DFT results

With TASK, we obtain for Sr2AsI [R-3m] (+3% uniaxial strain along [1-100], other dimensions held) a calculated smallest direct gap of 2.822 eV. With rVV10, we obtain for SrO2 [Cmcm] a calculated smallest direct gap of 2.675 eV. With DFT-HSE06, we obtain for Ag2In2SeS3 [C2] (+1.5% (001) biaxial strain, out-of-plane dimension fixed) a calculated smallest direct gap of 1.347 eV, an energy relative to the unstrained cell of 4.093 meV/atom and a mean in-plane stress, positive in tension of 1.649 GPa. When ZnSe (F-43m) is measured, the band gap is 2.82 eV. Calculations on zinc-blende ZnSe [F-43m] with TPSSh yield a calculated smallest direct gap of 2.183 eV. Experiment gives unstrained SiP (Cmc21) a band gap of 1.71 eV. With LC-ωPBE, we obtain for SiP [C2/m] (-1.5% uniaxial deformation along [010]) a calculated smallest direct gap of 6.288 eV. Calculations on RbRhTe2 [P-3m1] with DFT-HSE06 yield a calculated smallest direct gap of 1.566 eV. Experiment gives unstrained AlAs (F-43m) a smallest direct gap of 3.1 eV. Calculations on AlAs (strained +3.6% in shear between [001] and [110]) with DSH yield a calculated smallest direct gap of 2.794 eV. With GW (G₀W₀@r2SCAN), we obtain for CdSiCl6 [R-3] a calculated smallest direct gap of 4.772 eV.